DFT results

Q: What does PET-MAD-S 1.6 (machine-learned potential) give for Cs2F6Pb [Fm-3m]?
A: The vL (polycrystal) is 2.604 km/s, the transverse wave speed cT in a polycrystalline solid is 1.651 km/s and the θD from the mean sound velocity is 192.1 K.

Task: estimate the WC result for ordered Cd0.5Zn0.5S0.5Se0.5 [P3m1].
Answer: V/N 23.4 Å³ per atom

Experiment gives unstrained Cl6Cs2NaY (Fm-3m) a highest zone-centre phonon of 285 cm⁻¹ (Raman spectroscopy).
Q: What does DFT (PBEsol) give for elpasolite Cl6Cs2NaY (on the lattice of Cs2NaLaCl6) (remark: without LO-TO splitting)?
A: The ω_max(Γ) is 267 cm^-1.

Task: estimate the MACE-MPA-0 (machine-learned potential) result for ordered Hf0.5Zr0.5GeN2 [Pmm2].
Answer: V/N 12.9 Å³ per atom

Task: estimate the TPSS result for ordered Ta0.25Nb0.75O2 [Pmmm].
Answer: density of electronic states g(E) within roughly 0.4 eV on either side of the Fermi level 0.453 states/eV per atom

Task: estimate the optB88-vdW result for ordered Sn0.5Ge0.5S0.5Se0.5 [Pmc21] (+2% biaxial strain in the (001) plane).
Answer: electron band mass 0.30 mₑ

Task: estimate the DFT-LDA result for zinc blende ZnS [F-43m] (+2% biaxial strain in the (001) plane).
Answer: strain energy 4.246 meV/atom and average of the two in-plane principal stresses (tension taken as positive) 1.897 GPa

Task: estimate the MACE-MPA-0+D3(BJ) (machine-learned potential) result for Cd2SnZnO4 [Pm] (+1.2% biaxial strain in the (001) plane).
Answer: V/N 15.2 Å³ per atom

Q: What does DFT (PBEsol) give for B2Ir3Pt3Ti2 [P4mm]?
A: The density of electronic states g(E) within roughly 0.2 eV on either side of the Fermi level is 0.505 states/eV per atom.

Q: What does DFT (PBE) give for C2NbSi [P3m1] (-2% biaxial strain in the (0001) plane)?
A: The strain perpendicular to the (0001) plane is 1.141 %.

Q: What does DFT-LDA give for Se4SnV [P2/m] (+2.4% uniaxial strain along [001])?
A: The density of electronic states g(E) within roughly 0.2 eV on either side of the Fermi level is 0.584 states/eV per atom, the DOS spin polarization near EF is 11.01 % and the highest spin magnetic moment among all atomic sites is 0.508 μ_B.

Q: What does r2SCAN meta-GGA give for GdP2Pd2 [I4/mmm] (remark: doubtful)?
A: The density of electronic states g(E) within roughly 0.2 eV on either side of the Fermi level is 0.262 states/eV per atom and the DOS spin polarization near EF is -2.72 %.

Q: What does DFT (PBE) give for Mg6ZnS7 [R-3m] (remark: doubtful)?
A: The hole effective mass mh* harmonically averaged over directions is 1.053 mₑ.

Task: estimate the PBE+D3(BJ) result for Te2Zr [P-3m1] (+1% biaxial strain in the (0001) plane).
Answer: calculated band gap 0.00 eV

Task: estimate the WC result for ordered TlCl0.5Br0.5 [P4/mmm] (remark: without LO-TO splitting).
Answer: ω_max(Γ) 142 cm^-1

Q: What does MACE-MPA-0+D3(BJ) (machine-learned potential) give for Cu2GaAlO4 [C2/m]?
A: The lowest zone-center optical phonon frequency (negative if imaginary) is 106.0 cm^-1.

Q: What does DFT (PBE) give for Ba2ScTaO6 [P4/mmm] (-2.4% biaxial strain in the (001) plane) (remark: doubtful)?
A: The hole effective mass mh* harmonically averaged over directions is 1.621 mₑ.

Task: estimate the HSEsol result for AlLa2O6Sc [R-3] (-1.6% biaxial strain in the (0001) plane).
Answer: calculated direct gap Eg,dir 6.068 eV

Experiment gives LaMg (Pm-3m) a = 3.96 Å (diffraction).
Task: estimate the r2SCAN meta-GGA result for B2 LaMg.
Answer: density 4.320 g/cm3, mean nearest-neighbor separation 3.441 angstrom, lattice parameter along the a axis 3.973 angstrom and average Mg-site bond length (8 nearest neighbors) 3.441 angstrom

Q: What does DFT (PBE) give for SnTe4Zn3 [P4/mmm] (at 2 GPa)?
A: The V/N is 25.3 Å³ per atom.

Q: What does DFT (PBE) give for HfO6SnSr2 [P4/mmm]?
A: The formation energy from the elements is -2.76 eV/atom.

Task: estimate the DFT (PBE) result for IPZn2 [Cm].
Answer: density of electronic states g(E) within roughly 0.2 eV on either side of the Fermi level 0.092 states/eV per atom

Q: What does RPBE give for ordered GeS0.25Se0.375Te0.375 [Pmm2]?
A: The calculated direct gap Eg,dir is 0.544 eV.

Q: What does PBE+D3(BJ) give for AlB5N6 [R32] (-2% biaxial strain in the (0001) plane)?
A: The strain perpendicular to the (0001) plane is -0.035 %.